First-principles data

HSEsol gives hexagonal cesium arsenide (space group P63cm) a formation energy of -0.34 eV per atom.
DFT-PBEsol gives monoclinic Tl2Hg3Se4 (space group C2/c) a formation energy of -0.24 eV per atom.
LAK predicts that ThSi2-type barium digermanide (space group I41/amd) has a lattice constant a of 4.856 Å and a lattice constant c of 15.035 Å. When BaGe2 (I41/amd) is measured, a = 4.769, c = 14.737 Å.
RPBE predicts that C14 TiCr2 has a lattice constant a of 4.916 Å and a lattice constant c of 7.891 Å. When TiCr2 (P63/mmc) is measured, a = 4.932, c = 7.961 Å (γ2, hexagonal high-temperature form, X-ray diffraction).
DFT-PBE predicts that zircon dysprosium vanadate has a lattice constant a of 7.193 Å and a lattice constant c of 6.307 Å. Experiment gives DyVO4 (I41/amd) a = 7.143, c = 6.313 Å (diffraction).
HISS predicts that Tm2CdS4 (space group Fd-3m) (on the r2SCAN structure) (remark: 4f levels left out) has a theoretical band gap of 2.64 eV. Measurements on it find an optical gap of 2.4 eV (spinel, approximate, optical absorption).
DFT-PBE gives cubic ruthenium diselenide (space group Pa-3) a lattice constant a of 5.998 Å. In the lab, it shows a = 5.934 Å (powder, 298.15 K, X-ray diffraction).
PBE0 gives perovskite rubidium manganese fluoride (remark: in its own antiferromagnetic order) a magnetic moment of 0.00 μB per atom.